Calculated properties

trigonal RhSeCl in P-3m1 / r2SCAN+rVV10 / magnetic moment 0.00 Bohr magnetons per atom
O3-NaRhO2 in R-3m / DFT-HSE06 / calculated band-gap energy 3.25 eV; vs experimental value: band gap = 1.8 eV (298 K, UV-vis diffuse reflectance)